First-principles data

A fluorine-on-oxygen substitution (F_O) (3-fold site) in Hf3TiO8 in P-43m, No. 215 (substitution level 1/16) was studied in HSE06 hybrid DFT, where its calculated largest energy gap near the Fermi level equals 4.275 eV, its calculated ε(lowest unoccupied) − ε(highest occupied) equals 0.203 eV, its net spin magnetization integrated over the cell equals 1 μ_B and its largest single-site spin moment (m_max) equals 0.816 μ_B.

A potassium-on-strontium substitution (K_Sr) in BaSrNCl in R3m, No. 160 (substitution level 1/7) was studied in TASK, where its calculated largest energy gap near the Fermi level equals 2.724 eV and its calculated ε(lowest unoccupied) − ε(highest occupied) equals 0.000 eV.

Within HSE06+D3(BJ), a phosphorus-on-selenium substitution (P_Se) (site 3 of 3) in ZrSn2Se6 in P-3m1, No. 164 (substitution level 1/24) is found to have a calculated largest energy gap near the Fermi level of 0.742 eV and a largest single-site spin moment (m_max) of 0.217 μ_B.

Within PBE0, Sb4Te3 in R-3m, No. 166 (remark: doubtful) is found to have a calculated largest energy gap near the Fermi level of 0.643 eV and a calculated ε(lowest unoccupied) − ε(highest occupied) of 0.643 eV.

A neutral selenium vacancy (V_Se) in Rb4SeTe in R-3m, No. 166 (24-atom simulation cell) was studied in HLE16, where its calculated largest energy gap near the Fermi level equals 2.160 eV and its calculated ε(lowest unoccupied) − ε(highest occupied) equals 1.097 eV.

PbZr3O7 in P21/m was studied in DFT (PBEsol), where its calculated largest energy gap near the Fermi level equals 3.022 eV and its calculated ε(lowest unoccupied) − ε(highest occupied) equals 3.022 eV.

Within HISS, Rb4Au2O in P-1, No. 2 is found to have a calculated largest energy gap near the Fermi level of 1.552 eV and a calculated ε(lowest unoccupied) − ε(highest occupied) of 1.552 eV.

A gold-on-magnesium substitution (Au_Mg) (site 2 of 2) in Mg2Cd2HgS5 in P1, No. 1 (substitution level 1/6) was studied in HSE06 hybrid DFT, where its calculated largest energy gap near the Fermi level equals 1.572 eV and its calculated ε(lowest unoccupied) − ε(highest occupied) equals 0.000 eV.

A neutral beryllium vacancy (V_Be) in LiBeAs in P63mc, No. 186 (72-atom simulation cell) was studied in HSE06 hybrid DFT, where its calculated largest energy gap near the Fermi level equals 1.812 eV and its calculated ε(lowest unoccupied) − ε(highest occupied) equals 0.000 eV.

Experimentally, B3Si (Imma) has a band gap of 2.0 eV (diffuse reflectance). Within HSE06 hybrid DFT, β-B3Si is found to have a calculated largest energy gap near the Fermi level of 2.157 eV and a calculated ε(lowest unoccupied) − ε(highest occupied) of 2.157 eV.

A neutral phosphorus-on-boron antisite defect (P_B) (next to 2 N) in B4N3P in Amm2, No. 38 (64-atom simulation cell) was studied in HSE06 hybrid DFT, where its calculated largest energy gap near the Fermi level equals 1.193 eV and its calculated ε(lowest unoccupied) − ε(highest occupied) equals 1.193 eV.

Ra2MgSb2 in Ibam, No. 72 was studied in TPSS, where its calculated largest energy gap near the Fermi level equals 0.805 eV and its calculated ε(lowest unoccupied) − ε(highest occupied) equals 0.805 eV.

A neutral selenium vacancy (V_Se) (site 3 of 6) in Rb2Si2Se5 in C2/c, No. 15 (36-atom simulation cell) was studied in GW (G0W0@PBEsol), where its calculated largest energy gap near the Fermi level equals 3.825 eV and its calculated ε(lowest unoccupied) − ε(highest occupied) equals 3.825 eV.

A neutral native nitrogen interstitial (N_i) in Sc5In3N8 in Fmm2, No. 42 (48-atom simulation cell) was studied in HISS, where its calculated largest energy gap near the Fermi level equals 2.172 eV, its calculated ε(lowest unoccupied) − ε(highest occupied) equals 2.172 eV, its net spin magnetization integrated over the cell equals 1 μ_B and its largest single-site spin moment (m_max) equals 0.228 μ_B.

Within GW (G0W0@r2SCAN), cubic CaSiO3 perovskite in Pm-3m is found to have a calculated largest energy gap near the Fermi level of 6.511 eV and a calculated ε(lowest unoccupied) − ε(highest occupied) of 6.511 eV.

Within HSEsol, a neutral native rhodium interstitial (Rh_i) in CsRhSe2 in P-3m1, No. 164 (36-atom simulation cell) is found to have a calculated largest energy gap near the Fermi level of 1.038 eV, a calculated ε(lowest unoccupied) − ε(highest occupied) of 1.038 eV, a net spin magnetization integrated over the cell of 1 μ_B and a largest single-site spin moment (m_max) of 0.599 μ_B.

Within HSE06 hybrid DFT, a copper-on-mercury substitution (Cu_Hg) (next to 3 S and 1 Te) in Cd2Hg2S3Te in Pm, No. 6 (substitution level 1/8) is found to have a calculated largest energy gap near the Fermi level of 0.467 eV and a calculated ε(lowest unoccupied) − ε(highest occupied) of 0.000 eV.

As measured, SiO2 (P3221) has an optical gap of 8.5 eV (the onset of absorption, not the exciton's peak, at 80 K, by optical absorption, on a single crystal). A tin-on-silicon substitution (Sn_Si) (site 1 of 2) in silicon(IV) oxide in P212121, No. 19 (dopant: Sn, 12.5%) was studied in r2SCAN+D3(BJ), where its calculated largest energy gap near the Fermi level equals 4.827 eV and its calculated ε(lowest unoccupied) − ε(highest occupied) equals 4.827 eV.

Within HSE06 hybrid DFT, Se substituting for At in GeBrAt in P3m1 (1 in 9) is found to have a calculated largest energy gap near the Fermi level of 2.218 eV and a calculated ε(lowest unoccupied) − ε(highest occupied) of 0.000 eV.

A neutral In vacancy (site 1 of 2) in In2PbBr6 in R3 (36-atom cell) was studied in r2SCAN meta-GGA, where its calculated largest energy gap near the Fermi level equals 0.755 eV and its calculated ε(lowest unoccupied) − ε(highest occupied) equals 0.000 eV.

An atomically thin sheet of NbMo2Se6 was studied in HSE06 hybrid DFT, where its calculated largest energy gap near the Fermi level equals 0.804 eV, its calculated ε(lowest unoccupied) − ε(highest occupied) equals 0.634 eV and its largest single-site spin moment (m_max) equals 0.449 μ_B.

KN2O2SF5 in P21/m, No. 11 was studied in DD-r2SCANH, where its calculated largest energy gap near the Fermi level equals 8.477 eV and its calculated ε(lowest unoccupied) − ε(highest occupied) equals 8.477 eV.

A neutral Al-on-Ga antisite (site 1 of 2) in InGa6AlN8 in P-4m2 (32-atom cell) was studied in DFT (PBEsol), where its calculated largest energy gap near the Fermi level equals 1.592 eV and its calculated ε(lowest unoccupied) − ε(highest occupied) equals 1.592 eV.

In experiments on TlSbSe2 (monoclinic, P21), the band gap is 0.82 eV (single crystal). TlSbSe2 in P1, No. 1 was studied in r2SCAN meta-GGA, where its calculated largest energy gap near the Fermi level equals 0.908 eV and its calculated ε(lowest unoccupied) − ε(highest occupied) equals 0.908 eV.